G0W0 with spin-orbit coupling run on pyrochlore Sc2Ge2O7 finished: calculated band gap = 6.4 eV
DD-r²SCANH with spin-orbit coupling run on ilmenite-type MgGeO3 (R-3) finished: calculated band gap = 7.7 eV [experiment: MgGeO3 (Pbca): optical gap = 5.68 eV (polycrystal, 295 K, diffuse reflectance)]
r2SCAN run on Ag2Cu5 (I4/mmm) finished: calculated band gap = 0.0 eV
r2SCAN run on Sc5Bi4Se (C2/m) finished: calculated band gap = 0.0 eV
HSE06 run on ScNd3O6 (R-3) (remark: 4f levels left out) finished: calculated band gap = 5.8 eV
DD-RSH-CAM with spin-orbit coupling run on PdMgF6 (Fm-3m) finished: calculated band gap = 8.2 eV
HSE06 run on CuBaTeF (P4/nmm), non-spin-polarized finished: calculated band gap = 2.0 eV [experiment: CuBaTeF (P4/nmm): band gap = 2.3 eV (298 K, bulk)]
HSE06+D3 run on CdGa4Sb4Se (R3m) finished: calculated band gap = 0.9 eV
HSE06 run on MoSr3O6 (P21/c) finished: calculated band gap = 3.8 eV
DD-r²SCANH run on β-Li3PO4 finished: calculated band gap = 10.6 eV [experiment: Li3PO4 (Pnma): optical gap = 8.37 eV (single crystal, 78 K, optical absorption edge at K = 100 cm-1)]
DD-RSH-CAM with spin-orbit coupling run on InAl3Sb4 (P-43m) finished: calculated band gap = 1.3 eV
r²SCAN+U run on V2HfO6 (C2/m) finished: calculated band gap = 1.4 eV
DD-RSH-CAM with spin-orbit coupling run on Rb2S5 (P212121) finished: calculated band gap = 3.8 eV
r2SCAN run on IrFe2Si (F-43m) finished: calculated band gap = 0.0 eV
r2SCAN run on ZnS (R3m) finished: calculated band gap = 2.7 eV [experiment: ZnS (phase not stated): band gap = 3.54 eV (bulk)]
r²SCAN+rVV10 run on Au2BaS2 (I41/amd) finished: calculated band gap = 1.8 eV [experiment: optical gap = 2.49 eV (at an unstated temperature)]
r²SCAN0 run on trirutile-type Li2GeF6 finished: calculated band gap = 10.5 eV
DD-RSH-CAM with spin-orbit coupling run on chalcopyrite AlCuS2 finished: calculated band gap = 3.9 eV [experiment: band gap = 3.5 eV (optical absorption and thermoreflectance)]
HSE06 run on B (Pnnm) finished: calculated band gap = 2.2 eV [experiment: band gap = 2.1 eV (near-infrared and optical absorption edge)]
G0W0 with spin-orbit coupling run on WIn6O12 (R-3) finished: calculated band gap = 3.9 eV
r²SCANh run on huntite-type YGa3(BO3)4 (R32) finished: calculated band gap = 6.6 eV
r2SCAN run on WSrN3 (C2/m) finished: calculated band gap = 1.6 eV
DD-RSH-CAM with spin-orbit coupling run on ScInTe3 (Cmc21) finished: calculated band gap = 1.2 eV
HSE06 run on AgInSeS (I212121) finished: calculated band gap = 1.2 eV
r2SCAN run on Fe2P-type Pd2Ge finished: calculated band gap = 0.0 eV
r2SCAN run on Al5Cu2Ac (Immm) finished: calculated band gap = 0.0 eV
PBE0 run on thortveitite-type Cd2As2O7 (C2/m) finished: calculated band gap = 4.5 eV
r²SCANh run on TiGe2O6 (P42/mnm) finished: calculated band gap = 2.9 eV
HSE06 run on Al2Ge2O7 (C2/c) finished: calculated band gap = 5.6 eV
r2SCAN run on ZnNi4La2Si3 (P-4m2) finished: calculated band gap = 0.0 eV
r²SCAN+rVV10 run on La2UTc2 (P4/mbm) finished: calculated band gap = 0.0 eV
r²SCAN+rVV10 run on In2IrSr (Cmcm) finished: calculated band gap = 0.0 eV